Calculated properties

1. orthorhombic tridymite (SiO2) [C2221]: PBE calculated smallest direct gap 5.563 eV; vs measured: SiO2 (P42/mnm): optical gap = 8.75 eV (single crystal, 290 K, optical absorption threshold)
2. orthorhombic barium aluminum silicide Ba3Al2Si2 [Immm, no. 71], (010) surface plane, 5.1 Å slab: vdW-DF-cx work function 0.28 eV
3. GeSb2Te4 [R3m], sheet, 1 layer: rev-vdW-DF2 (remark: doubtful) electron affinity 4.37 eV
4. trigonal HfZr2S5Se [P3m1, no. 156], arsenic on the selenium site, 1/4 substitution: HSE06 calculated gap between filled and empty levels 0.000 eV